1. AlMg3O6Sc [R3m]: r2SCAN meta-GGA lowest optical phonon at the zone centre (negative if imaginary) 83.25 cm⁻¹, mean electronic relative permittivity 3.164, long-wavelength refractive index (mean over directions) 1.779, birefringence (extraordinary less ordinary index) -0.083
2. T′-phase lanthanum cuprate, +1% biaxial strain in the (110) plane: HISS (remark: without LO-TO splitting) top optical phonon 515 cm⁻¹ [observed: unstrained La2CuO4 (Cmce): highest zone-centre phonon = 684 cm⁻¹ (10 K, infrared reflectance with Kramers-Kronig analysis)]
3. Al4InN5 [R-3m], +1.6% biaxial strain in the (0001) plane: r2SCAN meta-GGA strain normal to the (0001) plane -0.378 %
4. Mg2STe3Zn2 [Pmm2]: r2SCAN+D4 computed band gap 1.65 eV